Formula; Space group; Method; Remark; Average volume per atom [Å³ per atom]; measured
MoNb3S8; Pmm2, orthorhombic; GFN1-xTB (tight binding); doubtful: it relaxed to a cell whose proportions differ from the given one's by over 8%; 17.0; -
SnAuLi2; F-43m, cubic; PET-OMat-S (machine-learned potential); -; 17.4; volume = 16.68 Å³/atom (diffraction)